Calculated properties

According to HSE06, CsTmO2 (R-3m) (remark: 4f levels left out) has a calculated minimum direct band gap of 4.08 eV.
At the HSEsol level, CdTl<sub>2</sub>GeTe<sub>4</sub> (I-42m) shows a calculated minimum direct band gap of 0.65 eV, a density of 7.43 g/cm^3 and an energy above the convex hull of competing phases of -21 meV atom⁻¹.
According to r2SCAN, Al<sub>2</sub>Si<sub>3</sub>O<sub>8</sub>F<sub>2</sub> (P1) has a calculated minimum direct band gap of 6.49 eV.
At the PBE level, Y2CdO4 (Fd-3m) shows a calculated minimum direct band gap of 2.44 eV.
According to HSE06, W<sub>2</sub>BaO<sub>7</sub> (P-6m2) has a calculated minimum direct band gap of 6.14 eV, a density of 3.40 g/cm^3 and an energy above the convex hull of competing phases of 66 meV atom⁻¹.
At the HSE06 level, BiInCsSb (Cmme) shows a calculated minimum direct band gap of 1.32 eV.
At the HSE06 level, Rb3SbSe2F4 (C2) shows a calculated minimum direct band gap of 2.67 eV.
According to HSE06, BaThTa2O8 (I-4) has a calculated minimum direct band gap of 6.11 eV.
At the HSE06 level, NbHfLuO<sub>6</sub> (Cc) shows a calculated minimum direct band gap of 5.20 eV, a density of 8.26 g/cm^3 and an energy above the convex hull of competing phases of 52 meV atom⁻¹.
At the r2SCANh level, SnSr<sub>3</sub>TeS<sub>7</sub> (P6<sub>3</sub>) shows a calculated minimum direct band gap of 3.44 eV, a calculated band gap with SOC of 3.38 eV, a density of 3.69 g/cm^3 and an energy above the convex hull of competing phases of 11 meV atom⁻¹.
According to r2SCAN, VPS<sub>3</sub> (C2/m) has a calculated minimum direct band gap of 1.98 eV.
According to HSE06, ordered Mg<sub>0.25</sub>Zn<sub>0.75</sub>Te (I-42m) has a calculated minimum direct band gap of 2.46 eV. As measured, Mg0.25Zn0.75Te (alloy, F-43m) has a band gap of 2.4 eV (UV-vis-NIR transmittance).
At the r2SCAN level, Rb2NaLuF6 (Fm-3m) shows a calculated minimum direct band gap of 6.46 eV.
According to HSE06, half-Heusler ZrPdPb (F-43m) has a calculated minimum direct band gap of 1.39 eV.
At the HSE06 level, Zr<sub>2</sub>Fr<sub>5</sub>Br<sub>2</sub>F<sub>11</sub> (I4/mmm) shows a calculated minimum direct band gap of 5.17 eV.
According to PBE, Al<sub>3</sub>BC<sub>3</sub> (P6<sub>3</sub>/mmc) has a calculated minimum direct band gap of 2.31 eV.